DFT results

[PBEsol] SbSe2Te2V in P2/m, monoclinic, (100) biaxial strain, ε = -1%: average volume per atom = 25.5 Å³ per atom
[MACE-MPA-0 (machine-learned potential)] As5Sn3 in R3m, rhombohedral, pressure: 1 GPa: average volume per atom = 23.7 Å³ per atom
[rev-vdW-DF2] ordered In0.5Ga0.5Se in P-6m2, hexagonal: average volume per atom = 27.5 Å³ per atom
[LDA] B2 AuCd in Pm-3m: average volume per atom = 17.7 Å³ per atom [experiment: volume 18.30 Å³/atom (diffraction)]